Computed values

formula & space group & case & theory & volume [Å^3/atom] & observed \\
\hline
Sn$_3$Ge$_5$ & No. 156 & - & PBEsol & 27.1 & - \\
In$_6$GaAlN$_8$ & No. 6 & under 6 GPa & PBE & 14.2 & - \\
Ge2ZrTiO6 & P4/mmm & - & PBEsol & 12.6 & - \\
TiWS$_3$Se & No. 156 & - & rev-vdW-DF2 & 19.1 & - \\
CdZnSn$_2$O$_6$ & No. 146 & under uniaxial strain of +1.5% in the [0001] direction & MACE-MPA-0 (machine-learned potential) & 12.8 & - \\
S (elemental sulfur) & No. 55 & under uniaxial strain of +1% in the [001] direction & LDA & 18.9 & unstrained S (Fddd): volume 25.32 Å³/atom (diffraction) \\
Ca$_2$TiPtO$_6$ & No. 12 & +0.5% (010) biaxial strain & PBEsol & 11.2 & - \\
SrPbHfTiO$_6$ & No. 82 & - & SevenNet-l3i5 (machine-learned potential) & 13.2 & - \\